DFT results

Experimentally, Ba2YNbO6 (Fm-3m) has a volume of 14.99 Å³/atom (diffraction). According to DFT (r2SCAN), Ba$_{2}$YNbO$_{6}$ (Fm-3m) has a mean atomic volume of 15.1 Å3/atom.
At the DFT (r2SCAN) level, Gd$_{2}$TiO$_{5}$ (P2$_{1}$/c) shows a constant-volume specific heat capacity at 298 K of 0.354 J/(g K).
At the DFT (r2SCAN) level, lautite (CuAsS) shows an average vibrational frequency of the copper atoms of 126 1/cm, an average vibrational frequency of the arsenic atoms of 175 1/cm and an average vibrational frequency of the sulfur atoms of 268 1/cm.
At the r2SCAN+SOC level, holes in CsAu2F7 (C2/c) (remark: The holes are so heavy that they may hop rather than move in bands, which the calculation assumes) shows a maximum PF/τ at room temperature of 4.3 ×10¹⁰ W/(m K² s), a maximum PF/τ at 600 K of 4.2 ×10¹⁰ W/(m K² s) and a maximum PF/τ at 900 K of 3.8 ×10¹⁰ W/(m K² s).
At the r2SCAN+SOC level, positive charge carriers (holes) in Bi$_{3}$ScO$_{6}$ (P2$_{1}$/c) shows a thermopower at 900 K for a doping level of 1e+18 cm⁻³ of 779 uV/K, a thermopower at 900 K for a doping level of 1e+19 cm⁻³ of 580 uV/K, a thermopower at 900 K for a doping level of 1e+20 cm⁻³ of 383 uV/K and a thermopower at 900 K for a doping level of 1e+21 cm⁻³ of 190 uV/K.
According to HSE06+SOC, positive charge carriers (holes) in beta-BeO has a thermopower at 900 K for a doping level of 1e+18 cm⁻³ of 794 uV/K, a thermopower at 900 K for a doping level of 1e+19 cm⁻³ of 596 uV/K, a thermopower at 900 K for a doping level of 1e+20 cm⁻³ of 398 uV/K and a thermopower at 900 K for a doping level of 1e+21 cm⁻³ of 208 uV/K.
According to PBEsol+SOC, Pt$_{2}$Al$_{3}$ (P-3m1) has an electron–phonon mass-enhancement parameter λ of 0.17, a proportion of the total e-ph coupling strength λ carried by the three lowest-lying branches of 27 %, a critical temperature for superconductivity of 0.00 K, a superconducting Tc from anisotropic theory of 0.00 K, a Sommerfeld constant γ including the electron-phonon factor (1 + λ) of 2.5 mJ/(K² mol of formula units) and a sum of the spin-up and spin-down DOS at the Fermi energy of 0.18 per eV per atom.
At the DFT (r2SCAN) level, BaB$_{2}$S$_{6}$ (Cmce) shows an average on-site IFC (Ba) of 46 N/m, an average on-site IFC (B) of 255 N/m and an average on-site IFC (S) of 184 N/m.
At the r2SCAN+U level, Mg2ScWO6 (P1) shows a calculated energy gap of the non-polar reference of 1.49 eV.
At the HSE06+SOC level, positive charge carriers (holes) in Al$_{2}$Ge$_{2}$O$_{7}$ (C2/c) (remark: The holes are so heavy that they may hop rather than move in bands, which the calculation assumes) shows a thermopower at 600 K for a doping level of 1e+18 cm⁻³ of 804 uV/K, a thermopower at 600 K for a doping level of 1e+19 cm⁻³ of 606 uV/K, a thermopower at 600 K for a doping level of 1e+20 cm⁻³ of 408 uV/K and a thermopower at 600 K for a doping level of 1e+21 cm⁻³ of 216 uV/K.
At the HSE06+SOC level, positive charge carriers (holes) in GaAlP$_{2}$S$_{8}$ (P222) shows a maximum PF/τ at room temperature of 5.5 ×10¹⁰ W/(m K² s), a maximum PF/τ at 600 K of 12 ×10¹⁰ W/(m K² s) and a maximum PF/τ at 900 K of 15 ×10¹⁰ W/(m K² s).
According to r2SCAN+rVV10, LiBaP (P6$_{3}$/mmc) (at T = 600 K) has a phononic part of the thermal conductivity of 1.7 W/m-K, a lattice thermal conductivity without isotope scattering of 1.7 W/m-K, a phonon thermal conductivity κ$_{ph}$ in grains of size 100 nm of 1.2 W/m-K, a thermal diffusivity of the lattice of 1.0 mm²/s, a constant-volume volumetric heat capacity ρc_v of 1.59 MJ/(m³ K) and an anharmonic linewidth/frequency (heat-capacity-weighted, %) of 5.9.